Computed values

Mn2NiZn (space group No. 123), -1% uniaxial strain along [100]
functional: PBEsol
net magnetic moment μ: 1.89 μ_B/atom

3C-silicon carbide (space group No. 216), +2% biaxial strain in the (001) plane
functional: B3LYP
theoretical minimum direct band gap: 6.324 eV
experimental value: unstrained SiC (cubic, F-43m): smallest direct gap = 6.0 eV (300 K)

InVN2Cl2 (space group No. 8)
functional: HSE06
theoretical electronic band gap: 2.73 eV

t-hafnium dioxide, +2% biaxial strain in the (001) plane
functional: PBE
theoretical electronic band gap: 4.28 eV
experimental value: unstrained HfO2 (monoclinic, P21/c): band gap = 5.7 eV

Heusler LiAg2In
functional: PET-OMat-S (machine-learned potential)
bulk modulus B0: 58 GPa

SiC2O6 (space group C222)
functional: LDA+U
theoretical electronic band gap: 6.37 eV

A15 trimolybdenum silicide (space group No. 223)
functional: PBE
a-axis length: 4.906 angstrom
calculated density: 8.883 g cm⁻³
mean NN distance: 2.526 angstrom
experimental value: a = 4.89 Å (cubic), density = 8.97 g/cm³ (A15, X-ray)

lutetium tantalate (space group No. 141)
functional: PBEsol
theoretical minimum direct band gap: 4.232 eV

boron nitride (space group No. 194)
functional: PBEsol
remark: doubtful
hole eff. mass (directional harmonic avg.): 1.125 m_0

InGa7P5As3 (space group No. 8)
functional: HSE06@PBE
remark: doubtful: the k-mesh, or the interpolation on it, may be too coarse
theoretical electronic band gap: 1.57 eV

ZnSiCl6 (space group No. 147)
functional: r2SCAN
theoretical electronic band gap: 2.20 eV

SiTi (space group Fm-3m), -1.5% biaxial strain in the (001) plane, other dimensions held
functional: r2SCAN
total density of states (TDOS) at EF: 0.211 states/eV per atom
mean Fermi velocity ⟨vF⟩: 3.442 10⁵ m/s
elastic strain energy: 7.288 meV atom⁻¹
mean in-plane stress σ∥ (positive = tensile): -4.930 GPa

MgPt2 (space group Fd-3m), on the lattice of NaPt2
functional: PET-OMAD-S (machine-learned potential)
bulk modulus B0: 143 GPa

Hf4TiCN4 (space group No. 160), +1.5% uniaxial strain along [11-20]
functional: PBE
a-axis length: 3.196 angstrom
length of lattice vector c: 38.75 angstrom
calculated density: 11.95 g cm⁻³
mean NN distance: 2.231 angstrom
minimum first-shell coordination distance d_min of C: 2.184 angstrom
maximum distance from C to its first-shell neighbors: 2.255 angstrom

tantalum arsenide (space group No. 109)
functional: LDA
c44: 95.12 GPa

ScInN2 (space group Imma)
functional: PBEsol
bulk modulus B0: 195 GPa

wurtzite magnesia, +2.25% biaxial strain in the (0001) plane, other dimensions held
functional: PBE
wavenumber of the lowest-lying optical phonon at the Brillouin zone centre (negative if imaginary): 194.8 cm-1
average high-frequency dielectric constant: 3.025
orientationally averaged refractive index in the long-wavelength limit: 1.739
birefringence n∥ − n⊥ relative to the optic axis: 0.029
experimental value: unstrained MgO (Fm-3m): refractive index = 1.71 (infrared, 1-5 um); unstrained MgO (NaCl type, Fm-3m): electronic permittivity = 2.95 (infrared reflectivity oscillator fit)

In2SeS, freestanding sheet
functional: RPBE
remark: without LO-TO splitting
maximum zone-center phonon frequency (no LO-TO splitting): 251 cm-1

Mg2InAlO5 (space group No. 194)
functional: r2SCAN
calculated density: 4.409 g cm⁻³
mean NN distance: 1.941 angstrom
a-axis length: 3.282 angstrom
length of lattice vector c: 21.84 angstrom
Mg-site bond length averaged over the 4 nearest neighbours: 1.971 angstrom

TaSbO5 (space group Pm)
functional: PBE
E_form: -1.87 eV/atom

PtNi (space group R-3m)
functional: PBEsol
density of states N(E) averaged over approximately EF ± 0.2 eV: 1.460 states/eV per atom
mean Fermi velocity ⟨vF⟩: 3.371 10⁵ m/s
spin polarization ratio near the Fermi energy: -63.81 %
largest local spin magnetic moment μ_spin: 0.804 μ_B
experimental value: Ni0.5Pt0.5 (alloy, Fm-3m): ordered moment = 0.28 μB (for Ni, magnetic diffuse neutron scattering)

FePt3 (space group No. 123), +1.5% biaxial strain in the (001) plane
functional: PBEsol
density of states N(E) averaged over approximately EF ± 0.4 eV: 0.930 states/eV per atom
largest local spin magnetic moment μ_spin: 3.211 μ_B
elastic strain energy: 5.390 meV atom⁻¹
mean in-plane stress σ∥ (positive = tensile): 3.901 GPa
experimental value: unstrained FePt3 (Pm-3m): ordered moment = 3.3 μB (for Fe, neutron diffraction)

half-Heusler ZrCoSb (space group F-43m)
functional: r2SCAN
theoretical electronic band gap: 1.23 eV

CdMnS2 (space group No. 8)
functional: PET-OMat-S (machine-learned potential)
average volume per atom: 24.1 Å^3/atom

Mo4SSeTe6 (space group No. 156), +2.25% uniaxial strain along [11-20], other dimensions held
functional: rev-vdW-DF2
mean NN distance: 2.651 angstrom
minimum first-shell coordination distance d_min of Se: 2.566 angstrom
maximum distance from Se to its first-shell neighbors: 2.582 angstrom

Bi2FeAlO6 (space group No. 148), +2% biaxial strain in the (0001) plane, other dimensions held
functional: PBE
mean NN distance: 2.064 angstrom
minimum first-shell coordination distance d_min of O: 1.959 angstrom
maximum distance from O to its first-shell neighbors: 2.104 angstrom

Li2CuTeS3I (space group Cm)
functional: PBE
wavenumber of the lowest-lying optical phonon at the Brillouin zone centre (negative if imaginary): 59.90 cm-1

CdI2-type magnesium bromide, -0.5% biaxial strain in the (0001) plane
functional: PBE+D3(BJ)
theoretical electronic band gap: 4.45 eV
experimental value: unstrained MgBr2 (P-3m1): band gap = 8.2 eV

AlGa3O6 (space group No. 8)
functional: PET-MAD-S 1.6 (machine-learned potential)
average volume per atom: 10.2 Å^3/atom

YScSi2O7 (space group No. 5)
functional: HSEsol
theoretical minimum direct band gap: 6.690 eV

MgZn5O6 (space group No. 146)
functional: PBE
average volume per atom: 12.4 Å^3/atom

zinc-blende CdTe (space group F-43m)
functional: HSE06+D3(BJ)
theoretical minimum direct band gap: 1.553 eV
experimental value: band gap = 1.4 eV (zincblende)